formula  space group  system  experimental value  theory  result
CdZn6Al  P-6m2  -  -  DFT-r2SCAN  density 7.04 g/cm³; energy above competing phases 75 meV/atom; cohesive energy 1.61 eV/atom; states at Fermi level 0.24 per eV per atom
NiS3  P2_1/m  -  -  DFT-PBE  theoretical least direct gap 0.95 eV
NaBeP  P-6m2  -  -  DFT-r2SCAN  electronic permittivity by r2SCAN 6.28
RaAc2O4  Fd-3m  -  -  DFT-HSE06  formation energy -3.09 eV/atom
KAlSeS  Cc  -  -  DFT-PBE  magnetic moment 0.00 μB/atom
LaRhTe  P2_13  -  -  DFT-r2SCAN  theoretical band gap 0.15 eV
NiMnI2  P3m1  -  -  r2SCAN+rVV10  formation energy -0.32 eV/atom
LaCu2Pd4O8  I4/mmm  -  -  DFT-r2SCAN  volume 14.7 Å³/atom
MnCuAs  P-62m  -  MnCuAs (Pnma): ordered moment = 4.3 μB (for Mn, give or take 0.2, at 6 K, by neutron diffraction, on a single crystal of Cu₀.₉₈Mn₀.₉₆As)  DFT-PBE  largest atomic moment 3.67 μB; magnetisation 0.00 T; size of the spin polarisation at Fermi level 0.0 %; lead of parallel spins over the best other order -177 meV per magnetic atom
Y2Au5In  P4/mmm  -  -  DFT-r2SCAN  volume 20.5 Å³/atom
AuAlSe2  I-42d  -  -  DFT-PBE  formation energy -0.48 eV/atom
AcSCl  Pnma  start: r²SCAN  -  G₀W₀@r2SCAN  least direct gap by G0W0 from r2SCAN 5.00 eV; excess of the least direct gap over the band gap by G0W0 from r2SCAN 0.14 eV
EuH2B2O3  P31m  -  -  DFT-r2SCAN  magnetic moment 0.88 μB/atom
Mg2SI2  P3m1  -  -  r2SCAN+D3  volume 29.3 Å³/atom
Ba2Ca4CuHg  P4/mmm  -  -  DFT-r2SCAN  volume 37.2 Å³/atom
manganic phosphate  P2_1/c  -  -  r2SCAN+U+rVV10  theoretical least direct gap 1.77 eV